First-principles data

MgHgZn2Se4 (P-4m2), -1.5% biaxial strain in the (001) plane by WC → softest optical mode frequency at q = 0 (negative if unstable) 22.55 cm-1
YPdHgGe₂ (I4̄m2), lattice fixed to that of YPdZnGe₂ by r2SCAN+SOC → density of states within about 0.2 eV of the Fermi energy 0.197 states/eV per atom
CdH₄O₂BrCl (Cm), lattice fixed to that of MgH₄O₂BrCl by PBEsol → mean high-frequency relative permittivity 3.005, mean long-wavelength refractive index 1.733
Ba₂PtAgN (P4/mmm) by r2SCAN → ΔE_f -0.6 eV/atom
CaGa₂SiN₄ (I4̄2m), at 12 GPa by r2SCAN → lattice parameter a 4.941 Å, unit-cell edge length c 7.072 Å, mass density 5.072 g/cm³, average nearest-neighbor distance 1.845 Å, minimum first-shell distance around Ga 1.952 Å, first-shell Ga bond distance (max.) 1.952 Å
Y₂ScInN₄ (Cmmm) by HSE06 → theoretical smallest direct gap 1.909 eV, reciprocal of the direction-averaged inverse hole effective mass 0.429 m_0
fluorite-type strontium dichloride (Fm3̄m), -2.4% uniaxial deformation along [110] by evGW0@r2SCAN → theoretical smallest direct gap 8.571 eV; vs measured: unstrained SrCl2 (Fm-3m): band gap 7.5 eV
SrGeBr (R3̄m) by r2SCAN+rVV10 → ΔE_f -1.5 eV/atom
NbMoSi₂ (Imm2) by AM05 → ΔE_f -0.3 eV/atom
Cu₂MnSiSe₄ (I4̄2m), biaxially strained by +1.6% in the (001) plane by SevenNet-0 (machine-learned potential) (remark: without LO-TO splitting) → highest phonon wavenumber at q = 0 (without LO–TO splitting) 356 cm-1
V₈Ir (I4/mmm) by SCAN+rVV10 → density of states within about 0.2 eV of the Fermi energy 1.072 states/eV per atom
15R-carborundum, biaxially strained by -0.8% in the (112̄0) plane by Tersoff (force field) → softest optical mode frequency at q = 0 (negative if unstable) 193.7 cm-1
Fr₂KScI₆ (Fm3̄m), lattice fixed to that of Fr₂KYI₆ by SCAN+rVV10 → theoretical smallest direct gap 2.728 eV
MgHg₂Zn₂Te₅ (R3m) by r2SCAN → softest optical mode frequency at q = 0 (negative if unstable) 17.93 cm-1
MgCN₂ (magnesium carbodiimide) (P6₃/mmc), -3.6% uniaxial deformation along [11̄00] by r2SCAN → cell volume per atom 11 Å³ per atom
Ir₂Ni₂GeSi (P4mm) by PBEsol → softest optical mode frequency at q = 0 (negative if unstable) 75.92 cm-1
Sb4TeSe5 (Cm) by HSE06+D3(BJ) → cell volume per atom 26 Å³ per atom
defect stannite zinc gallium sulfide by PET-OMat-S+D3(BJ) (machine-learned potential) → highest Γ-point phonon frequency of the simulation cell 362.8 cm-1
AlB₂PAs₂ (Imm2), +1% uniaxial deformation along [010] by GW (G0W0 from PBE) → theoretical bandgap 1.2 eV
Cs3Ag2Cl2Br3 (I4/mmm), -1% uniaxial strain along [110] by r2SCAN+SOC → theoretical smallest direct gap 3.058 eV
ordered Si₁.₅Ge₀.₅C₃ (Cm) by r2SCAN → ΔE_f 0.7 eV/atom
ZrO₂ (zirconium(IV) oxide) (P4₂/nmc), biaxially strained by -1% in the (100) plane by PBEsol (remark: without LO-TO splitting) → highest phonon wavenumber at q = 0 (without LO–TO splitting) 656 cm-1; vs measured: unstrained ZrO2 (tetragonal, P42/nmc): highest zone-centre phonon 648 cm⁻¹ (powder, Raman spectroscopy)
AgInC4N4 (P-43m) by r2SCAN+D3(BJ)-ATM → ΔE_f 0.5 eV/atom
Sr4InGa5Si2 (Imm2) by HSE12s → theoretical bandgap 0.0 eV
Mg2Pd3Zn (P4/mmm) by HSE06 (remark: without LO-TO splitting) → highest phonon wavenumber at q = 0 (without LO–TO splitting) 293 cm-1
V₃Co₆ZnGa₂ (Immm) by r2SCAN → mass density 8.472 g/cm³, average nearest-neighbor distance 2.465 Å, lattice parameter a 4.034 Å, b lattice parameter 5.710 Å, unit-cell edge length c 12.10 Å, average nearest-neighbor distance around Ga (CN = 8) 2.468 Å
BaCaAu₂Ag₂ (C2/m) by PBEsol → density of states within about 0.4 eV of the Fermi energy 0.360 states/eV per atom
ZnIn₂O₄ (zinc indate) (R3m) by SevenNet-l3i5+D3(BJ) (machine-learned potential) (remark: without LO-TO splitting) → highest phonon wavenumber at q = 0 (without LO–TO splitting) 605 cm-1
Nb3Ti2Mo4 (P-3m1), on the lattice of Nb3W2Mo4 by HSE06 (remark: doubtful) → density of states within about 0.2 eV of the Fermi energy 0.864 states/eV per atom
ScPdAg (Cmcm), [010], [100] shear strain component = +4.5% by HSE06 → density of states within about 0.2 eV of the Fermi energy 0.343 states/eV per atom, strain energy E_s 6.215 meV/atom, shear stress 2.562 GPa
BeCdGe2As4 (I-42m) by HSE06 → theoretical bandgap 0.2 eV
RbLi₂F₃ (Immm) by r2SCAN → static dielectric constant ε_0 8